Calculated properties

L21 GaTaNi2 was studied in r2SCAN+rVV10, where its bulk modulus K equals 221 GPa.
Within r2SCAN, Ga2Cu2Se3S [C2, monoclinic] is found to have an ε∞ (r2SCAN) of 8.91.
AlGa7Ag16B8S32 [I-4, tetragonal] was studied in r2SCANh, where its volume per atom equals 18.7 Å^3/atom.
Fe15WP64 [P1, triclinic] was studied in r2SCAN, where its volume per atom equals 14.2 Å^3/atom.
ThLi2Te3 [C2/m, monoclinic] was studied in r2SCAN+rVV10, where its calculated band-gap energy equals 1.64 eV.
Within r2SCAN, Ga4PtSm (010) [Cmcm, orthorhombic] (remark: on (010), C next to Sm, H to Ga and Sm) is found to have a CH4 dissociation barrier starting from the gas-phase molecule at the r2SCAN level of 0.895 eV, a DFT-r2SCAN reaction barrier for CH4 dissociation from the adsorbed molecular precursor of 1.06 eV and a CH4 dissociation TS energy (r2SCAN) of 0.90 eV.
Within r2SCANh, SnCd15Mg8S24 [P1, triclinic] (NSP calculation) is found to have a formation enthalpy of -1.09 eV per atom.
Within r2SCAN, AgLaSb2 (101) [P4/nmm, tetragonal] is found to have a work function of 4.45 eV.
Within r2SCAN, W3Ti (112) [Immm, orthorhombic] is found to have a work function of 4.80 eV.
Within r2SCAN+rVV10, the (001) surface of Ir2AsO6 [C2/m] is found to have a work function of 5.18 eV.
Ga3Sr3SbSi2O14 [P321, trigonal] was studied in an estimate of Ce³⁺'s light (PBEsol ΔSCF and a learned potential's force constants), where its estimated Stokes shift for trivalent cerium equals 0.43 eV and its est. emission FWHM per band (Ce³⁺ doublet, 300 K) equals 271 meV.
LiGeON [Pca21, orthorhombic] was studied in r2SCAN+rVV10, where its elastic shear modulus equals 69 GPa and its elastic modulus (E) equals 168 GPa.
Within RPBE, the (10-1) surface of Ni2CuB [C2/m] (no spin) is found to have a surface formation energy of 1.67 J/m².
SnSr16Si7O32 [P1, triclinic] (window: 600 780) was studied in r2SCAN, where its frequency of the most intense Raman mode in the 600–780 cm⁻¹ range equals 775 cm^-1, its Raman scattering efficiency of the strongest peak in the 600–780 cm⁻¹ range equals 17.9 10⁻⁹ per cm and steradian, its total Raman efficiency S_tot in the 600–780 cm⁻¹ window without LO lines equals 36.1 10⁻⁹ per cm and steradian, its integrated intensity of the strongest Raman peak between 600 and 780 cm⁻¹ relative to the whole spectrum equals 11 % and its maximum zone-center phonon frequency without the nonanalytic correction equals 976 cm^-1.
Within r2SCAN, the (100) surface of Hf3Ge2 [P4/mbm] (remark: on (100), with the saddle 1.07 eV below the gas) is found to have a H2O dissociation barrier starting from the gas-phase molecule at the r2SCAN level of 0.00 eV.
Within r2SCAN, Ta5Co [Cmmm] is found to have a maximum local magnetic moment of 1.23 Bohr magnetons, a spontaneous magnetization of 0.00 T, an absolute value of the spin polarization at EF of 0.00 % and an energy by which FM order is favored over the best competing order of -22 meV per magnetic atom.